formula, space group, system, method, remark, result, experimental value
face-centered cubic Au, -, -, GGA-PBEsol, -, atomic volume 17.0 Å3/atom, volume = 16.96 Å³/atom (diffraction)
TlGaTe2, "Ama2, no. 40", constrained to the CsGaTe2 lattice, mBJ, -, computed lowest direct bandgap 1.574 eV, -
AuInS2, "P42/m, no. 84", "(001) biaxial strain, ε = +1%", r2SCANh, -, computed lowest direct bandgap 4.122 eV, -
Mg2MnSe3, Imm2, at 4 GPa, LDA, doubtful, directional harmonic mean hole mass ⟨1/m_h*⟩⁻¹ 0.446 m₀, -
Mn2Ag3, "I4/mmm, no. 139", -, GGA-PBEsol, not the ground state, atomic volume 15.8 Å3/atom, -
K2VCl5Br, I4mm, -, PET-OMat-S (machine-learned potential), without LO-TO splitting, highest phonon wavenumber at q = 0 (without LO–TO splitting) 316 cm-1, -
HfFeIr6, Fm-3m, on the lattice of HfTaIr6, r²SCAN, -, net magnetization 0.46 μB per atom, -
MgZn2Se3, "P-3m1, no. 164", -, r²SCAN, -, E_f -0.83 eV atom⁻¹, -
HfCd, "P4/nmm, no. 129", -, SevenNet-l3i5 (machine-learned potential), -, elastic constant C11 94.75 GPa; elastic constant C12 47.57 GPa; elastic constant C13 44.19 GPa; elastic constant C33 88.56 GPa; elastic constant C44 -10.44 GPa, -
Pb10SSeTe8, C2/m, -, r²SCAN, doubtful: it includes the strain energy of another functional's geometry, E_f -0.51 eV atom⁻¹, -
CsLaSn2O6, "P4/mmm, no. 123", -, SevenNet-0 (machine-learned potential), -, K_0 138 GPa, -
Sr2Sc2O5, "P4/mmm, no. 123", -, v2-sregTM, -, computed lowest direct bandgap 1.935 eV, -